DFT results

According to PBE, MnAuRb2Cl6 in P-3m1 has a mass density of 3.721 g cm⁻³, an average distance from each atom to its closest neighbor of 2.726 Å, a unit cell dimension a of 7.181 Å, a c of 6.352 Å and an average distance from the Rb site to its 12 nearest neighbors of 3.705 Å.
At the PBE level, Al4GaInSb6 in P3m1 shows a calculated band-gap energy of 0.15 eV.
At the LDA level, MnFe2Ni5 in C222 (+3% biaxial strain in the (001) plane) shows an electronic density of states near the Fermi level (within about 0.2 eV) of 1.024 states/eV per atom, a spin polarisation near the Fermi level of -38.84 % and a maximum spin magnetic moment on a single atom of 2.837 Bohr magnetons.
According to PET-OMAD-S (machine-learned potential), NbTi4N5 in C2/m (-2% uniaxial deformation along [100]) has an atomic volume of 9.5 Å3/atom.
According to PBE, BaCaAl7Ga in P2 (+2% biaxial strain in the (010) plane) has a unit cell dimension a of 6.452 Å, a b-axis length of 6.247 Å, a c of 6.558 Å, a mass density of 3.136 g cm⁻³, an average distance from each atom to its closest neighbor of 2.833 Å and a longest Ca–neighbour distance in the first coordination sphere of 3.657 Å.
According to PET-OMat-S (machine-learned potential), roquesite (InCuS2) has an atomic volume of 21.7 Å3/atom. In the lab, it shows a volume of 21.20 Å³/atom (diffraction).
At the PET-MAD-S 1.6 (machine-learned potential) level, NbS2 in P-3m1 (remark: doubtful: it includes the strain energy of another functional's geometry) shows an E_form of -1.18 eV/atom. When NbS2 (phase not stated) is measured, the formation enthalpy is -356 kJ/mol (298.15 K).
According to PBE, Zr4SiC in Imma (+0.8% biaxial strain in the (001) plane) has an electronic density of states near the Fermi level (within about 0.4 eV) of 0.641 states/eV per atom.
At the HSE03 level, Ti2PbBaO6 in Fm-3m shows a calculated band-gap energy of 2.83 eV.
At the r2SCAN+rVV10 level, Al4YN5 in I4/mmm shows a CBM effective mass of 0.25 m0.
According to CHGNet 0.3.0 (machine-learned potential), AlFeLa2O6 in P4/mmm (5 GPa) has an atomic volume of 11.4 Å3/atom.
At the PBE level, MnP-type NiSi in Pnma ((001) in-plane biaxial strain of +1%) shows an atomic volume of 12.4 Å3/atom. As measured, unstrained NiSi (Pnma) has a volume of 12.10 Å³/atom (diffraction).
According to HSE06@PBE, K2YAgBr6 in Fm-3m has a calculated min. direct gap of 4.838 eV.
At the PBE+U level, V4Fe2K2O13 in C2/m shows an E_form of -2.21 eV/atom.
At the PBE level, ceria (CeO2) (16 GPa) shows an atomic volume of 12.7 Å3/atom. In the lab, CeO2 (Fm-3m) at ambient pressure shows a volume of 13.19 Å³/atom (295 K, diffraction).
At the PBEsol level, Ge7Si in Pmm2 ((100) in-plane biaxial strain of +3%) shows an E(ε) − E(0) of 18.67 meV atom⁻¹ and an average in-plane stress (tensile positive) of 4.137 GPa.
At the PBEsol level, VMoSe4 in Pc shows an electronic density of states near the Fermi level (within about 0.4 eV) of 0.740 states/eV per atom, a spin polarisation near the Fermi level of 23.75 % and a maximum spin magnetic moment on a single atom of 1.223 Bohr magnetons.
According to PBEsol, W2CsS6 in Fd-3m (remark: doubtful: it includes the strain energy of another functional's geometry) has an E_form of -0.53 eV/atom.
At the SevenNet-0 (machine-learned potential) level, orthorhombic MgSiN2 in Pna21 (-2% uniaxial strain along [100]) shows an atomic volume of 10.8 Å3/atom.
At the PBE level, ZrHfO4 in P21 (remark: doubtful: it includes the strain energy of another functional's geometry) shows an E_form of -3.51 eV/atom.
At the PBE level, SnGe5N8 in R-3m (-1% uniaxial deformation along [1-100]) shows a mean transverse strain ε_trans of 0.211 %.
According to r2SCAN, Ta2WCrP4 in P3m1 has an electronic density of states near the Fermi level (within about 0.2 eV) of 0.484 states/eV per atom.
At the PBEsol level, Al2Ga2InSb5 in Imm2 shows a unit cell dimension a of 4.397 Å, a b-axis length of 4.401 Å, a c of 31.04 Å, a mass density of 5.070 g cm⁻³, an average distance from each atom to its closest neighbor of 2.678 Å and a shortest bond length from Sb to its first coordination sphere of 2.658 Å.
According to PBE, rock-salt RbF in Fm-3m (-2% biaxial strain in the (110) plane) has a mass density of 3.752 g cm⁻³, an average distance from each atom to its closest neighbor of 2.814 Å, a shortest bond length from Rb to its first coordination sphere of 2.814 Å, a longest Rb–neighbour distance in the first coordination sphere of 2.867 Å and a strain component in the direction normal to (110) of 1.661 %. Experimentally, unstrained RbF (NaCl structure, Fm-3m) has a density of 3.8665 g/cm³.
According to PBEsol+D3, Ga2TeSe in R3m has an atomic volume of 26.5 Å3/atom.
At the GFN1-xTB (tight binding) level, SnSi5C6 in C2 shows a mh* (harmonic average over directions) of 0.793 m0, an isotropic shear modulus μ (Hill approximation) of 123.0 GPa, a Young's modulus E in the Hill approximation of 304.8 GPa, a Poisson's ratio (Voigt–Reuss–Hill average) of 0.239 and a hardness (Vickers, empirical estimate) of 18.57 GPa.
According to PBE, PdPtCo2 in Cmmm (non-spin-polarized) has an electronic density of states near the Fermi level (within about 0.4 eV) of 2.324 states/eV per atom.
According to optB88-vdW, MoNbS4 in P-3m1 (remark: doubtful: the average over energy may be far from the value at the Fermi level itself, and can even change the other way) has an electronic density of states near the Fermi level (within about 0.4 eV) of 0.357 states/eV per atom.
According to r2SCAN, ZnMgO2 in Cmmm ((001) in-plane biaxial strain of +0.8%) has a calculated band-gap energy of 2.54 eV. Experimentally, Mg0.5Zn0.5O (alloy) has a band gap of 4.5 eV (film, metastable solid solution).
At the HSE06@PBE level, Al4S3Se3 in P2/m (+0.75% uniaxial deformation along [100]) shows a calculated min. direct gap of 1.386 eV.
According to MACE-MPA-0 (machine-learned potential), Zr2Mo3N5 in R-3m has an isotropic shear modulus μ (Hill approximation) of 61.59 GPa, a Young's modulus E in the Hill approximation of 169.9 GPa, an elastic stiffness coefficient c11 of 323.1 GPa, an elastic stiffness coefficient c12 of 222.2 GPa, an elastic stiffness coefficient c13 of 185.8 GPa and an elastic stiffness coefficient c33 of 291.2 GPa.
According to r2SCAN, hcp Zr (-1% uniaxial deformation along [11-20]) has a calculated band-gap energy of 0.00 eV. Measurements on unstrained Zr (P63/mmc) find a band gap of 0 eV (a metal, no gap).